Relaxed structures from a DFT study of Fe on C's site in SiC (F-43m)

They can include metastable forms and reference structures, such as a clean host or a free molecule. Learned potentials proposed many of the starting structures, and made any amorphous part.

A periodic cell (C35FeSi36, charge -3, net moment 1 μB), relaxed in DD-RSH-CAM with forces of up to 0.16 eV/Å left:
72
Lattice="0 -4.3567 8.7134 8.7134 0 4.3567 -4.3567 8.7134 0" pbc="T T T"
C -1.133 3.29 1.107
Si 2.2 -0.02 2.219
Si -0.036 2.185 2.204
Si 2.168 4.348 2.198
Si -2.198 4.368 2.186
Si 0 6.493 2.19
C 1.067 -1.111 3.288
C -1.103 1.084 3.296
C 3.297 1.068 3.324
C 1.079 3.286 3.305
C -1.101 5.427 3.283
C 3.261 5.436 3.273
C 1.085 7.602 3.272
Si 4.299 8.694 4.337
Si -0.009 0.003 4.372
Si 4.367 -0.009 4.381
Si -2.178 2.17 4.376
Si 2.179 2.171 4.365
Si 6.533 2.169 4.375
Si -0.013 4.364 4.39
Si 4.35 4.359 4.362
Si -2.186 6.516 4.367
Si 2.178 6.516 4.368
C 3.259 -1.101 5.415
C 1.082 1.093 5.445
C 3.267 3.267 5.445
C 3.247 7.605 5.45
C 5.45 1.082 5.464
C -1.099 3.262 5.453
C -3.28 5.435 5.465
C 1.092 5.449 5.455
C 5.424 5.446 5.457
Si -0.036 -2.201 6.538
Si 4.361 -2.165 6.532
Si 2.206 0.021 6.516
Si 6.554 0.01 6.538
Si -0.011 2.174 6.539
Si 4.353 2.183 6.534
Si -2.201 4.335 6.542
Si 2.176 4.356 6.536
Si 4.335 6.528 6.534
C 1.008 -1.074 7.609
C 5.491 -1.097 7.631
C -1.099 1.092 7.632
C 3.263 1.128 7.628
C -3.292 3.229 7.61
C 1.081 3.264 7.635
C 5.442 3.265 7.638
C -1.085 5.369 7.611
C 3.262 5.429 7.635
Si 2.684 -1.659 8.2
Si 6.538 -2.197 8.727
Si -0.031 0.005 8.74
Si 4.367 0.014 8.692
Si -2.19 2.171 8.731
Si 2.175 2.176 8.724
Si -0.028 4.334 8.743
Si 4.346 4.35 8.73
Fe 1.46 -2.914 9.437
C 5.42 -3.282 9.802
C 7.611 -1.096 9.81
C 1.097 1.063 9.809
C 5.443 1.086 9.805
C -1.073 3.209 9.831
C 3.255 3.259 9.81
C 3.289 -1.077 9.872
Si 4.342 -2.207 10.911
Si 6.53 0.005 10.896
Si 4.341 2.152 10.88
Si 2.153 4.345 10.882
C 7.564 -3.283 11.951
C 5.444 -1.097 11.988

A periodic cell (C35FeSi36, charge -1, net moment 1 μB), relaxed in DD-RSH-CAM with forces of up to 0.12 eV/Å left:
72
Lattice="0 -4.3567 8.7134 8.7134 0 4.3567 -4.3567 8.7134 0" pbc="T T T"
C -1.052 3.246 1.066
Si 0.1 2.017 2.026
Si -2.149 4.336 2.174
Si -0.005 6.523 2.19
Si 2.276 -0.089 2.441
C 1.109 3.225 3.214
C -1.04 1.064 3.256
C -1.084 5.426 3.278
C 3.266 5.451 3.277
C 1.085 7.617 3.276
C 1.077 -1.152 3.368
C 3.333 1.097 3.368
Si 8.475 -0.02 4.35
Si -2.135 2.168 4.347
Si 0.007 4.318 4.334
Si -0.002 -0.001 4.389
Si 4.4 0 4.41
Si 2.188 2.196 4.365
Si 6.529 2.186 4.357
Si 4.35 4.365 4.367
Si -2.164 6.488 4.409
Si 2.152 6.494 4.366
C 1.092 1.118 5.435
C -1.084 3.264 5.442
C 1.075 5.415 5.439
C 3.278 -1.09 5.46
C 5.479 1.093 5.474
C 3.269 3.279 5.46
C -3.279 5.425 5.474
C 5.445 5.433 5.465
C 3.193 7.553 5.472
Si 2.191 0.054 6.503
Si -0.006 2.186 6.539
Si 4.37 2.187 6.538
Si -2.19 4.355 6.524
Si 2.178 4.365 6.544
Si 0.007 6.524 6.534
Si 4.359 6.53 6.547
Si -0.005 -2.187 6.553
Si 6.551 -0.002 6.553
C 5.445 -1.087 7.636
C 1.073 -0.996 7.569
C -1.1 1.106 7.628
C 3.276 1.109 7.623
C -3.279 3.271 7.647
C 1.077 3.275 7.634
C 5.466 3.264 7.629
C 3.266 5.444 7.639
C -1.093 5.453 7.608
Si 2.291 -1.913 8.608
Si 6.534 -2.178 8.728
Si -0.009 0.03 8.714
Si 4.394 0.057 8.713
Si -2.196 2.157 8.737
Si 2.176 2.181 8.72
Si -0.005 4.379 8.734
Si 4.359 4.354 8.719
Fe 1.754 -3.864 9.189
C 5.42 -3.258 9.801
C 7.616 -1.09 9.823
C 3.324 -0.991 9.811
C 1.091 1.096 9.81
C 5.471 1.12 9.807
C -1.086 3.247 9.821
C 3.263 3.268 9.802
Si 4.333 -2.18 10.889
Si 2.184 0.02 10.896
Si 6.529 0.012 10.901
Si 4.356 2.188 10.9
Si 2.142 4.356 10.863
C 7.536 -3.26 11.926
C 5.429 -1.079 11.985

A periodic cell (C35FeSi36, charge +4, net moment 2 μB), relaxed in DD-RSH-CAM with forces of up to 0.15 eV/Å left:
72
Lattice="0 -4.3567 8.7134 8.7134 0 4.3567 -4.3567 8.7134 0" pbc="T T T"
C -1.091 3.274 1.073
Si -2.205 4.37 2.208
Si 2.167 4.399 2.188
Si 0.011 6.52 2.219
Si -0.155 2.338 2.333
Si 2.326 -0.143 2.482
C 1.055 -1.113 3.326
C -1.086 1.076 3.269
C 3.29 1.131 3.322
C 1.106 3.276 3.266
C -1.102 5.452 3.28
C 3.254 5.459 3.284
C 1.076 7.636 3.281
Si 4.054 8.564 4.209
Si -0.012 0.012 4.399
Si 4.383 0.006 4.406
Si 2.172 2.204 4.395
Si 6.493 2.195 4.367
Si -0.018 4.374 4.375
Si 4.334 4.356 4.367
Si -2.178 6.515 4.402
Si 2.132 6.509 4.362
C 1.073 1.115 5.448
C -1.09 3.265 5.444
C 3.257 -1.078 5.46
C 5.442 1.109 5.47
C 3.256 3.284 5.459
C -3.296 5.45 5.454
C 1.067 5.44 5.468
C 5.428 5.44 5.461
C 3.214 7.599 5.486
Si -2.193 4.359 6.448
Si -0.015 -2.163 6.528
Si 4.374 -2.13 6.528
Si 6.504 0.016 6.55
Si 2.183 0.06 6.512
Si -0.006 2.19 6.547
Si 4.344 2.202 6.546
Si 2.18 4.366 6.548
Si 4.345 6.521 6.554
C 5.437 -1.075 7.644
C 1.058 -1.031 7.595
C -1.094 1.092 7.623
C 3.261 1.108 7.631
C -3.271 3.273 7.637
C 1.089 3.268 7.624
C 5.435 3.276 7.635
C -1.103 5.446 7.632
C 3.253 5.457 7.635
Si 2.326 -1.877 8.562
Si 6.538 -2.158 8.72
Si -0.007 0.035 8.721
Si 4.379 0.056 8.708
Si -2.191 2.086 8.722
Si 2.176 2.189 8.717
Si 6.511 2.205 8.727
Si 0.09 4.366 8.717
Si 4.334 4.364 8.712
Fe -2.448 4.624 8.982
C 5.438 -3.24 9.81
C 7.61 -1.076 9.816
C 3.287 -1.029 9.834
C 1.075 1.112 9.807
C 5.451 1.11 9.821
C -1.102 3.28 9.807
C 3.255 3.28 9.811
Si 4.363 -2.159 10.903
Si 6.524 0.001 10.903
Si 4.314 2.166 10.873
Si 2.138 4.353 10.867
C 7.57 -3.23 11.964
C 5.43 -1.071 11.992

A periodic cell (C35FeSi36, charge +4, net moment 4 μB), relaxed in DD-RSH-CAM with forces of up to 0.11 eV/Å left:
72
Lattice="0 -4.3567 8.7134 8.7134 0 4.3567 -4.3567 8.7134 0" pbc="T T T"
C -1.083 3.263 1.081
Si -2.193 4.355 2.208
Si 2.167 4.396 2.194
Si 0.016 6.524 2.216
Si -0.086 2.268 2.266
Si 2.31 -0.144 2.509
C 1.045 -1.115 3.33
C -1.08 1.082 3.264
C 3.283 1.132 3.321
C 1.102 3.269 3.259
C -1.1 5.454 3.277
C 3.256 5.463 3.287
C 1.08 7.638 3.283
Si 4.024 8.56 4.226
Si -0.02 0.015 4.401
Si 4.384 0.011 4.404
Si 2.167 2.21 4.394
Si 6.494 2.204 4.372
Si -0.013 4.362 4.361
Si 4.333 4.356 4.369
Si -2.18 6.511 4.4
Si 2.127 6.498 4.365
C 1.072 1.116 5.446
C -1.09 3.261 5.444
C 3.256 -1.076 5.453
C 5.444 1.109 5.47
C 3.254 3.285 5.462
C 1.065 5.439 5.459
C 5.429 5.43 5.47
C -3.298 5.453 5.452
C 3.203 7.592 5.491
Si -2.19 4.36 6.427
Si -0.016 -2.16 6.532
Si 4.377 -2.134 6.521
Si 2.181 0.058 6.512
Si -0.008 2.186 6.548
Si 4.342 2.197 6.546
Si 2.178 4.369 6.544
Si 6.503 0.018 6.559
Si 4.344 6.516 6.552
C 5.435 -1.076 7.645
C 1.053 -1.022 7.594
C -1.102 1.096 7.63
C 3.26 1.106 7.633
C 1.088 3.268 7.624
C 5.433 3.273 7.635
C -1.098 5.468 7.625
C 3.251 5.459 7.635
C -3.286 3.285 7.651
Si 2.307 -1.86 8.585
Si 6.541 -2.154 8.722
Si -0.013 0.033 8.729
Si 4.377 0.053 8.713
Si -2.199 2.08 8.734
Si 2.176 2.187 8.719
Si 6.52 2.195 8.716
Si 0.11 4.374 8.715
Si 4.332 4.361 8.708
Fe -2.402 4.651 8.936
C 5.443 -3.235 9.813
C 7.608 -1.073 9.823
C 3.293 -1.019 9.84
C 1.075 1.111 9.809
C 5.452 1.12 9.822
C -1.111 3.29 9.818
C 3.253 3.281 9.811
Si 4.361 -2.155 10.904
Si 6.517 0.005 10.907
Si 4.315 2.163 10.868
Si 2.142 4.358 10.87
C 7.57 -3.227 11.971
C 5.425 -1.071 11.995

A periodic cell (C35FeSi36), relaxed in DD-RSH-CAM with forces of up to 0.10 eV/Å left:
72
Lattice="0 -4.3567 8.7134 8.7134 0 4.3567 -4.3567 8.7134 0" pbc="T T T"
C -1.055 3.243 1.075
Si 0.104 2.076 2.08
Si -2.156 4.336 2.184
Si -0.001 6.527 2.19
Si 2.271 -0.094 2.422
C -1.045 1.075 3.25
C 1.114 3.245 3.231
C -1.085 5.432 3.279
C 3.263 5.456 3.279
C 1.082 7.619 3.276
C 1.086 -1.145 3.363
C 3.32 1.1 3.354
Si -2.143 2.177 4.346
Si 0.004 4.323 4.343
Si 4.131 8.625 4.279
Si 0.001 -0.001 4.384
Si 4.397 0.002 4.408
Si 2.189 2.2 4.366
Si 6.523 2.191 4.359
Si 4.35 4.364 4.366
Si -2.169 6.493 4.411
Si 2.142 6.499 4.365
C 1.09 1.12 5.433
C -1.083 3.262 5.447
C 1.075 5.416 5.442
C 3.278 -1.09 5.461
C 5.472 1.098 5.477
C 3.269 3.28 5.462
C -3.282 5.426 5.476
C 5.444 5.434 5.468
C 3.195 7.573 5.465
Si 2.189 0.053 6.504
Si -0.003 2.183 6.544
Si 4.366 2.191 6.542
Si -2.188 4.353 6.523
Si 2.177 4.362 6.547
Si 0.013 6.532 6.538
Si 4.363 6.543 6.547
Si 0.001 -2.18 6.559
Si 6.543 -0.001 6.557
C 5.446 -1.084 7.635
C 1.082 -1.001 7.574
C -1.097 1.1 7.635
C 3.276 1.106 7.625
C -3.27 3.251 7.629
C 1.081 3.272 7.634
C 5.46 3.266 7.633
C -1.082 5.449 7.608
C 3.266 5.449 7.634
Si 2.273 -1.944 8.617
Si 6.538 -2.168 8.724
Si -0.003 0.022 8.715
Si 4.393 0.049 8.714
Si -2.195 2.151 8.739
Si 2.176 2.183 8.717
Si 0.007 4.375 8.726
Si 4.354 4.356 8.719
Fe 1.74 -3.912 9.161
C 5.425 -3.252 9.796
C 7.622 -1.086 9.823
C 3.316 -1.003 9.811
C 1.089 1.096 9.809
C 5.474 1.116 9.807
C -1.081 3.253 9.815
C 3.261 3.269 9.809
Si 4.338 -2.174 10.891
Si 2.187 0.019 10.896
Si 6.531 0.009 10.903
Si 4.357 2.177 10.891
Si 2.136 4.357 10.868
C 7.544 -3.259 11.943
C 5.431 -1.08 11.987
